Simulation summary

Q: What does HSE06 give for YAuOS (space group Cmme) (under biaxial strain of -1% in the (001) plane)?
A: The a is 5.519 Å, the b-axis length is 5.549 Å, the cell length c is 9.118 Å, the D_calc is 7.943 g/cm³, the average distance from each atom to its closest neighbor is 2.317 Å and the minimum first-shell coordination distance d_min of Y is 2.240 Å.

Q: What does HSE06 give for Ba2LaTaO6 (space group R-3)?
A: The a is 6.138 Å, the cell length c is 14.79 Å, the D_calc is 7.128 g/cm³ and the average distance from each atom to its closest neighbor is 2.179 Å.

Q: What does r2SCAN+D3(BJ) give for ZrTaSe₂Te₂ (space group P3̄m1) (at a pressure of 1 GPa)?
A: The a is 3.714 Å, the cell length c is 12.76 Å, the D_calc is 7.464 g/cm³, the average distance from each atom to its closest neighbor is 2.732 Å, the minimum first-shell coordination distance d_min of Ta is 2.788 Å and the longest Ta–neighbour distance in the first coordination sphere is 2.788 Å.

Q: What does PBEsol give for CdInAsS (space group R3m)?
A: The a is 4.229 Å, the cell length c is 20.61 Å, the D_calc is 5.217 g/cm³ and the average distance from each atom to its closest neighbor is 2.561 Å.

Q: What does r2SCAN give for SrCuTeO₆ (space group P3̄1c) (under biaxial strain of +1.6% in the (0001) plane)?
A: The a is 5.183 Å, the cell length c is 10.66 Å, the D_calc is 5.018 g/cm³, the average distance from each atom to its closest neighbor is 1.999 Å, the minimum first-shell coordination distance d_min of Te is 1.927 Å and the longest Te–neighbour distance in the first coordination sphere is 1.927 Å.

Task: estimate the r2SCAN result for Ag₃CuRu₂ (space group Amm2) (under biaxial strain of +0.75% in the (001) plane).
Answer: a 4.705 Å, b-axis length 2.740 Å, cell length c 14.55 Å, D_calc 10.43 g/cm³, average distance from each atom to its closest neighbor 2.710 Å and minimum first-shell coordination distance d_min of Ru 2.663 Å

Q: What does PBEsol give for Pt₃Au₇ (space group Amm2)?
A: The a is 4.081 Å, the b-axis length is 4.025 Å, the cell length c is 19.91 Å, the D_calc is 19.94 g/cm³ and the average distance from each atom to its closest neighbor is 2.816 Å.

Task: estimate the r2SCAN result for Co₆CuAg (space group Pmm2) (at a pressure of 2.5 GPa).
Answer: a 4.099 Å, b-axis length 5.157 Å, cell length c 4.384 Å, D_calc 9.408 g/cm³, average distance from each atom to its closest neighbor 2.446 Å and minimum first-shell coordination distance d_min of Co 2.387 Å

Task: estimate the HSE06 result for HgZnSe₂ (space group Cm) (under uniaxial strain of -1.5% in the [112̄0] direction).
Answer: a 7.193 Å, b-axis length 4.199 Å, cell length c 7.306 Å, D_calc 6.744 g/cm³, average distance from each atom to its closest neighbor 2.517 Å and minimum first-shell coordination distance d_min of Se 2.458 Å

Task: estimate the HSE06 result for CaMgPH (space group R3̄m).
Answer: a 4.196 Å, cell length c 29.18 Å, D_calc 2.158 g/cm³, average distance from each atom to its closest neighbor 2.264 Å, minimum first-shell coordination distance d_min of P 2.515 Å and longest P–neighbour distance in the first coordination sphere 2.515 Å

Q: What does r2SCAN+D3(BJ) give for SbTeSe₄ (space group C2/c) (under biaxial strain of +0.75% in the (001) plane)?
A: The a is 13.53 Å, the b-axis length is 7.833 Å, the cell length c is 12.47 Å, the D_calc is 5.778 g/cm³, the average distance from each atom to its closest neighbor is 2.795 Å and the minimum first-shell coordination distance d_min of Te is 2.795 Å.

Task: estimate the r2SCAN+D3(BJ) result for C₁₄H₁₂O₈S₄ (space group P1̄).
Answer: a 6.841 Å, b-axis length 7.753 Å, cell length c 8.379 Å, D_calc 1.728 g/cm³, average distance from each atom to its closest neighbor 1.249 Å and minimum first-shell coordination distance d_min of S 1.736 Å
Measurements on it find a = 6.867, b = 7.878, c = 8.434 Å (single crystal, 100 K, single-crystal X-ray diffraction, on the paper's own axes).

Task: estimate the HSE06 result for PbCd₂SeTe₂ (space group P3m1) (at a pressure of 1 GPa).
Answer: a 4.542 Å, cell length c 23.97 Å, D_calc 5.943 g/cm³, average distance from each atom to its closest neighbor 2.804 Å, minimum first-shell coordination distance d_min of Te 2.786 Å and longest Te–neighbour distance in the first coordination sphere 3.234 Å

Task: estimate the r2SCAN+rVV10 result for MgZn₂Cl₆ (space group C2/m) (under biaxial strain of -1.5% in the (001) plane).
Answer: a 15.29 Å, b-axis length 3.511 Å, cell length c 7.232 Å, D_calc 3.228 g/cm³, average distance from each atom to its closest neighbor 2.454 Å and minimum first-shell coordination distance d_min of Zn 2.446 Å

Task: estimate the PBEsol result for CaBiF₆ (space group R3̄).
Answer: a 5.923 Å, cell length c 15.20 Å, D_calc 3.916 g/cm³ and average distance from each atom to its closest neighbor 2.147 Å

Q: What does r2SCAN+D3(BJ) give for AgF₂ (space group Immm) (under biaxial strain of +4.5% in the (010) plane)?
A: The a is 3.566 Å, the cell length c is 5.683 Å, the D_calc is 5.771 g/cm³, the average distance from each atom to its closest neighbor is 2.165 Å, the minimum first-shell coordination distance d_min of Ag is 2.165 Å and the longest Ag–neighbour distance in the first coordination sphere is 2.165 Å.
When unstrained AgF2 (Pbca) is measured, the density is 5.942 g/cm³ (293 K).

Q: What does r2SCAN give for TiNb₃CN₃ (space group P3m1)?
A: The a is 3.052 Å, the cell length c is 10.65 Å, the D_calc is 7.356 g/cm³, the average distance from each atom to its closest neighbor is 2.177 Å, the minimum first-shell coordination distance d_min of Ti is 2.101 Å and the longest Ti–neighbour distance in the first coordination sphere is 2.260 Å.

Task: estimate the r2SCAN result for HfZrAg (space group P4/nmm).
Answer: a 3.227 Å, cell length c 11.99 Å, D_calc 10.04 g/cm³, average distance from each atom to its closest neighbor 2.997 Å and shortest Ag nearest-neighbor distance 2.969 Å

Q: What does r2SCAN give for Cu₃AsS₄ (space group I4̄2m) (at a pressure of 3 GPa)?
A: The a is 5.200 Å, the cell length c is 10.36 Å, the D_calc is 4.670 g/cm³, the average distance from each atom to its closest neighbor is 2.242 Å, the minimum first-shell coordination distance d_min of S is 2.236 Å and the longest S–neighbour distance in the first coordination sphere is 2.271 Å.
Measurements on Cu3AsS4 (I-42m) at ambient pressure find a = 5.289 Å. Measurements on Cu3AsS4 (lusonite, I-42m) at ambient pressure find a density of 4.478 g/cm³ (298 K, mineral, pycnometric).

Task: estimate the r2SCAN result for Ta₂Ru₄CoNi (space group P4/mmm).
Answer: a 3.816 Å, cell length c 7.533 Å, D_calc 13.38 g/cm³ and average distance from each atom to its closest neighbor 2.680 Å

Q: What does HSE06 give for Cs₂UO₄ (space group Cmmm)?
A: The a is 9.308 Å, the b-axis length is 11.31 Å, the cell length c is 3.573 Å, the D_calc is 5.011 g/cm³, the average distance from each atom to its closest neighbor is 2.299 Å and the minimum first-shell coordination distance d_min of Cs is 3.006 Å.
When Cs2UO4 (tetragonal, I4/mmm) is measured, the density is 6.6 g/cm³ (298 K).

Task: estimate the r2SCAN result for AgCuSnTe3 (space group P21/m) (+0.8% uniaxial strain along [100]).
Answer: a 8.437 Å, b-axis length 4.310 Å, cell length c 8.822 Å, D_calc 6.976 g/cm³, average distance from each atom to its closest neighbor 2.802 Å and minimum first-shell coordination distance d_min of Sn 2.994 Å

Q: What does r2SCAN+D3(BJ) give for Ta₂Mo₂S₇Te (space group P3m1) (under uniaxial strain of +1% in the [11̄00] direction)?
A: The a is 3.313 Å, the cell length c is 24.95 Å, the D_calc is 6.381 g/cm³, the average distance from each atom to its closest neighbor is 2.463 Å, the minimum first-shell coordination distance d_min of Mo is 2.405 Å and the longest Mo–neighbour distance in the first coordination sphere is 2.708 Å.

Q: What does r2SCAN+D3(BJ) give for C₁₄H₈S₂ (space group P2₁/c)?
A: The a is 11.65 Å, the b-axis length is 5.852 Å, the D_calc is 1.544 g/cm³, the average distance from each atom to its closest neighbor is 1.214 Å and the angle β between the conventional lattice vectors a and c is 105.3 deg.
In experiments on it, a = 11.809, b = 5.854, c = 7.96 Å (single crystal, 123 K, single-crystal X-ray diffraction, on the paper's own axes).

Task: estimate the r2SCAN+rVV10 result for In2ZrCl6 (space group P-31m) (at 6 GPa).
Answer: a 7.113 Å, cell length c 5.092 Å, D_calc 3.971 g/cm³, average distance from each atom to its closest neighbor 2.554 Å, minimum first-shell coordination distance d_min of Zr 2.459 Å and longest Zr–neighbour distance in the first coordination sphere 2.459 Å

Task: estimate the r2SCAN+D3(BJ) result for TiSn3S8 (space group P3m1) (-1% uniaxial strain along [1-100]).
Answer: a 3.579 Å, cell length c 23.69 Å, D_calc 4.148 g/cm³, average distance from each atom to its closest neighbor 2.519 Å, minimum first-shell coordination distance d_min of Ti 2.453 Å and longest Ti–neighbour distance in the first coordination sphere 2.468 Å

Task: estimate the r2SCAN result for Zr₃Ir₂RhAl₃ (space group P6̄2m).
Answer: a 7.179 Å, cell length c 3.478 Å, D_calc 9.007 g/cm³ and average distance from each atom to its closest neighbor 2.656 Å

Task: estimate the PBEsol result for RhCo3N (space group Pm-3m).
Answer: a 3.729 Å, D_calc 9.404 g/cm³ and average distance from each atom to its closest neighbor 2.019 Å

Task: estimate the PBEsol result for TiCo₈ (space group I4/mmm) (under uniaxial strain of -0.8% in the [001] direction).
Answer: a 7.459 Å, cell length c 3.468 Å, D_calc 8.940 g/cm³, average distance from each atom to its closest neighbor 2.398 Å, minimum first-shell coordination distance d_min of Ti 2.520 Å and longest Ti–neighbour distance in the first coordination sphere 2.532 Å

Task: estimate the r2SCAN result for Nb3SnC (space group Cmcm).
Answer: a 3.307 Å, b-axis length 11.44 Å, cell length c 8.623 Å, D_calc 8.337 g/cm³ and average distance from each atom to its closest neighbor 2.330 Å

Q: What does r2SCAN give for Cd₂AsCl (space group R3m)?
A: The a is 4.452 Å, the cell length c is 20.68 Å, the D_calc is 4.703 g/cm³ and the average distance from each atom to its closest neighbor is 2.609 Å.

Q: What does PBEsol give for Mn2FeNi3 (space group P4/mmm)?
A: The a is 2.435 Å, the cell length c is 10.70 Å, the D_calc is 8.953 g/cm³ and the average distance from each atom to its closest neighbor is 2.435 Å.